Computed values

DFT (LDA) gives CoNi3 (space group R-3m) ((0001)-plane biaxial strain: +3%) a near-Fermi-level density of states (DOS, window half-width ≈ 0.2 eV) of 1.338 states/eV per atom, an average electron speed at the Fermi level of 2.673 10⁵ m/s, a near-E_F spin polarization of -73.07 %, a highest spin moment of any atom of 1.569 μ_B, an elastic strain energy of 27.79 meV atom⁻¹ and a direction-averaged in-plane stress σ_ip (positive for tension) of 13.81 GPa. When unstrained CoNi3 (alloy, Fm-3m) is measured, the ordered moment is 1.9 μB (for Co, neutron diffuse scattering).
AM05 predicts that a two-dimensional (2D) nanosheet of NbSSe has a near-Fermi-level density of states (DOS, window half-width ≈ 0.2 eV) of 0.918 states/eV per atom.
DFT-PBE predicts that a two-dimensional (2D) nanosheet of manganese telluride has a near-Fermi-level density of states (DOS, window half-width ≈ 0.2 eV) of 0.644 states/eV per atom, a near-E_F spin polarization of 50.74 % and a highest spin moment of any atom of 1.667 μ_B.
AM05 gives Sc2AlP3 (space group P-6m2) (pressurized to 5 GPa) a near-Fermi-level density of states (DOS, window half-width ≈ 0.2 eV) of 0.193 states/eV per atom.
DFT-PBE predicts that Y2RhZn (space group P4/mmm) (+3% (001) biaxial strain, out-of-plane dimension fixed) has a near-Fermi-level density of states (DOS, window half-width ≈ 0.2 eV) of 0.763 states/eV per atom, an elastic strain energy of 19.81 meV atom⁻¹ and a direction-averaged in-plane stress σ_ip (positive for tension) of 4.823 GPa.
DFT-PBE gives HfVPtSe6 (space group P3m1) a near-Fermi-level density of states (DOS, window half-width ≈ 0.2 eV) of 0.326 states/eV per atom, a near-E_F spin polarization of 65.10 % and a highest spin moment of any atom of 1.837 μ_B.
DFT-PBE gives Sc2Ni2In (space group P4/mbm) a near-Fermi-level density of states (DOS, window half-width ≈ 0.2 eV) of 0.631 states/eV per atom.
DFT-PBEsol gives MoFe (space group P4/mmm) a near-Fermi-level density of states (DOS, window half-width ≈ 0.2 eV) of 0.800 states/eV per atom, a near-E_F spin polarization of -19.17 % and a highest spin moment of any atom of 2.561 μ_B.
r2SCAN+rVV10 predicts that WPtS4 (space group P2/m) has a near-Fermi-level density of states (DOS, window half-width ≈ 0.2 eV) of 0.436 states/eV per atom.
DFT (r2SCAN) gives hexagonal nickel antimonide ((0001)-plane biaxial strain: +2%) a near-Fermi-level density of states (DOS, window half-width ≈ 0.2 eV) of 0.527 states/eV per atom, an average electron speed at the Fermi level of 5.941 10⁵ m/s, an elastic strain energy of 9.185 meV atom⁻¹ and a direction-averaged in-plane stress σ_ip (positive for tension) of 4.026 GPa.
DFT-PBE gives VSnSe4 (space group P3m1) a near-Fermi-level density of states (DOS, window half-width ≈ 0.2 eV) of 0.437 states/eV per atom, a near-E_F spin polarization of 69.07 % and a highest spin moment of any atom of 1.678 μ_B.
PBE+D3(BJ) predicts that AuGaSSe (space group Cm) (remark: doubtful) has a near-Fermi-level density of states (DOS, window half-width ≈ 0.2 eV) of 0.222 states/eV per atom.